Simulation summary

Sn2PtS4Se2 (C2/m, No. 12); rVV10 (remark: doubtful: the gap is so narrow that the bands may be crossed or inverted); theoretical band gap 0.14 eV
CaNi2As2 (P4/nmm), -3% biaxial strain in the (001) plane; PBEsol+DMFT; theoretical band gap 0.00 eV [observed: unstrained CaNi2As2 (I4/mmm): band gap = 0 eV (a metal, no gap)]
Ag2Cu4Pt (Imm2, No. 44); DFT (LDA); theoretical band gap 0.00 eV
Ti4PdPtNi2Si4 (Pm, No. 6); DFT-r2SCAN; theoretical band gap 0.76 eV
Ta2Mn3Al (P4/mmm, No. 123); BLYP; theoretical band gap 0.00 eV
HfCr6P4 (P-6m2); DFT (LDA); theoretical band gap 0.00 eV
2H graphite (carbon); DFT-HSE06; theoretical band gap 0.00 eV [observed: band gap = 0.0 eV (graphite, 0 K)]
Mn3In2Si (Cmmm, No. 65); DFT-PBEsol; theoretical band gap 0.00 eV
C4H5BrClN3 (P-1), +4.5% biaxial strain in the (001) plane; HSE06+D3; theoretical band gap 3.72 eV
NaBa4Ta3O12 (Im-3m, No. 229), applied [110]–[001] shear of +3%; DFT-HSE06; theoretical band gap 4.56 eV
TaZrW2C4 (P2/m, No. 10); r2SCAN+SOC; theoretical band gap 0.00 eV
InS (indium(II) sulfide) (P63/mmc, No. 194); r2SCAN+D3(BJ); theoretical band gap 1.29 eV [observed: InS (β, orthorhombic, Pnnm): band gap = 2.07 eV (indirect)]
ordered KTa0.5Nb0.5O3 (Cm, No. 8); GW (G0W0@r2SCAN); theoretical band gap 3.55 eV [observed: KTa0.5Nb0.5O3 (alloy): band gap = 3.6 eV]
HgN2 (C2/m), at 0.5 GPa; MN15; theoretical band gap 1.41 eV
K2HgSiTe4 (I-42m, No. 121); PBE0; theoretical band gap 2.25 eV
As (R-3m); DFT (LDA); theoretical band gap 0.00 eV [observed: As (grey amorphous): band gap = 1.2 eV (300 K)]